Simulation summary

[DFT (r2SCAN)] trigonal ZnNiBaCl6 (P312) (remark: doubtful): electron effective mass m* = 4.88 mₑ
[DFT (r2SCAN)] orthorhombic InGa2Sc2N5 (Immm): computed bandgap = 1.7 eV
[DFT (LDA)] B3 ZnO: V/N = 11 A^3/atom [expt.: ZnO (P63mc): volume = 11.80 Å³/atom (diffraction)]
[DFT-PBEsol] rhombohedral Mo2WV2 (R-3m): DOS within ~0.2 eV of E_F = 0.576 states/eV per atom, G_H = 101.4 GPa, VRH Young's modulus = 268.8 GPa, elastic stiffness constant C11 = 384.8 GPa, elastic stiffness constant C12 = 181.4 GPa, elastic stiffness constant C13 = 204.5 GPa